[PET-OMAD-S (machine-learned potential)] Y2ScGaAlN5 in Cm: cell volume per atom = 11.7 Å3/atom
[PET-MAD-S 1.6 (machine-learned potential)] nickeline (nickel arsenide), under 10 GPa pressure: cell volume per atom = 13.2 Å3/atom [observed: NiAs (P63/mmc) at ambient pressure: volume 14.07 Å³/atom (diffraction)]
[PBEsol] Pb3Ti2SnO9 in Pm, (001) in-plane biaxial strain of -1%: cell volume per atom = 12.7 Å3/atom
[r2SCAN] cubic rubidium lead triiodide in Pm-3m: cell volume per atom = 50.8 Å3/atom